Calculated properties

Task: estimate the MACE-MPA-0 (machine-learned potential) result for TaHfGe (space group Ima2, #46) (remark: without LO-TO splitting).
Answer: highest zone-center phonon frequency 219 cm⁻¹

Q: What does DD-r²SCANH+SOC give for ZrLiRbF6 (space group P312, #149) (keeping the RbLiTiF6 lattice)?
A: The calculated band gap is 13.5 eV.

Q: What does DFT-HSE06 give for chalcopyrite GaAgS2 (space group I-42d, #122) (uniaxial strain ε = +0.75% along [001])?
A: The calculated smallest direct gap is 2.221 eV, the energy relative to the unstrained cell is 0.140 meV/atom and the uniaxial stress, positive in tension is 0.273 GPa.
Experiment gives unstrained GaAgS2 (I-42d) a band gap of 2.7 eV (77 K, photoluminescence excitation).

Task: estimate the DFT-r2SCAN result for LaGe5 (space group Immm, #71) ((100)-plane biaxial strain: +0.75%).
Answer: longest distance from La to its first shell of neighbours 3.547 Å and strain normal to the (100) plane -0.492 %